[DFT (r2SCAN)] MnN in P6₃/mmc, hexagonal: K0 = 201 GPa; vs experiment: MnN (I4/mmm): bulk modulus = 173 GPa (powder, X-ray diffraction in a diamond anvil cell)
[DFT (r2SCAN)] Ca2NiTeO6 in P21/c: maximum atomic magnetic moment μ_max = 1.65 μ_B, μ_0M_s = 0.00 T, energy of the lowest non-ferromagnetic order relative to the ferromagnetic state = -7 meV per magnetic atom
[hybrid DFT (HSE06)] KTaSiO₅ in C2/c, monoclinic: computed Eg (direct) = 5.18 eV
[r²SCAN+rVV10] RbNaO in R-3m, rhombohedral: modulus of rigidity (G) = 12 GPa, E = 30 GPa
[r²SCAN+U] SrNiO3 in R-3m: K0 = 116 GPa
[hybrid DFT (HSE06)] La12BiMg3Al5Se27 in P1: computed band gap Eg = 2.11 eV
[DFT (r2SCAN)] Pt₂SbTe in P-6m2, hexagonal: K0 = 132 GPa
[G0W0 with spin-orbit coupling] Pb2As2O7 in C2: computed band gap Eg = 4.22 eV